Calculations on vanadium(II) phosphate (space group C2/m, monoclinic) with r2SCAN+U yield a theoretical band gap of 3.08 eV. With hybrid DFT (HSE06), we obtain for CsAgI<sub>2</sub> (space group C2/c, monoclinic) a theoretical band gap of 3.56 eV. Calculations on Be4VO5 (space group P3m1) with r2SCAN+U yield a theoretical band gap of 1.98 eV. Calculations on Co2Si3 (space group Pcca) with DFT (r2SCAN) yield a theoretical band gap of 0.00 eV. Calculations on La<sub>2</sub>ScO<sub>4</sub> (space group I4/mmm, tetragonal) (treated as non-magnetic) with DFT (r2SCAN) yield a theoretical band gap of 0.00 eV. With DFT (r2SCAN), we obtain for zinc-blende boron phosphide a theoretical band gap of 1.41 eV. Experimentally, it has a band gap of 2.0 eV (300 K). With hybrid DFT (HSE06), we obtain for TiMoO4F2 (space group P1) a theoretical band gap of 3.95 eV. With hybrid DFT (HSE06), we obtain for SnGeS<sub>3</sub> (space group Pnma, orthorhombic) a theoretical band gap of 1.41 eV. As measured, SnGeS3 (P21/c) has a band gap of 2.23 eV. Calculations on SnGe2 (space group P-3) with DFT (r2SCAN) yield a theoretical band gap of 0.00 eV. Calculations on Ca<sub>3</sub>Hf<sub>2</sub>Ge (space group Pm, monoclinic) with DFT (r2SCAN) yield a theoretical band gap of 0.00 eV. Calculations on Ba<sub>4</sub>IrO<sub>6</sub>(O<sub>2</sub>) (space group P3<sub>1</sub>21, trigonal) with DFT (r2SCAN) yield a theoretical band gap of 0.95 eV. With hybrid DFT (HSE06), we obtain for V<sub>3</sub>O<sub>4</sub> (space group I4<sub>1</sub>/amd, tetragonal) a theoretical band gap of 1.43 eV. With r2SCAN+U+rVV10, we obtain for FeReF7 (space group C2221) a theoretical band gap of 0.00 eV. Calculations on SrCaFeNbO6 (space group Cc) with hybrid DFT (HSE06) yield a theoretical band gap of 2.77 eV. Calculations on calcium zirconium borate (space group R-3, rhombohedral) with hybrid DFT (HSE06) yield a theoretical band gap of 6.29 eV. Calculations on Zn<sub>3</sub>WO<sub>5</sub> (space group Pmc2<sub>1</sub>, orthorhombic) with DFT (r2SCAN) yield a theoretical band gap of 0.00 eV. With hybrid DFT (HSE06), we obtain for Li<sub>6</sub>SbN (space group Cmme, orthorhombic) a theoretical band gap of 0.46 eV. Calculations on trirutile nickel tantalate with r2SCAN+U yield a theoretical band gap of 3.37 eV. With DFT (r2SCAN), we obtain for Hf<sub>3</sub>MoN<sub>6</sub> (space group Pna2<sub>1</sub>, orthorhombic) a theoretical band gap of 1.08 eV. With r2SCAN+rVV10, we obtain for CuMgAlTe<sub>3</sub> (space group P3m1, trigonal) (remark: without spin-orbit coupling) a theoretical band gap of 0.08 eV. With DD-r2SCANH with spin-orbit coupling, we obtain for Ba<sub>2</sub>ZnMoO<sub>6</sub> (space group Fm-3m, cubic) a theoretical band gap of 4.21 eV. Calculations on Sb<sub>2</sub>Po<sub>2</sub>S (space group R-3m, rhombohedral) with r2SCAN+D4 yield a theoretical band gap of 0.00 eV. Calculations on Sr3AlWN5 (space group P-1) with DFT (r2SCAN) yield a theoretical band gap of 2.73 eV. With G0W0 with spin-orbit coupling, we obtain for beryllium bromide (space group Pbcm, orthorhombic) a theoretical band gap of 7.20 eV.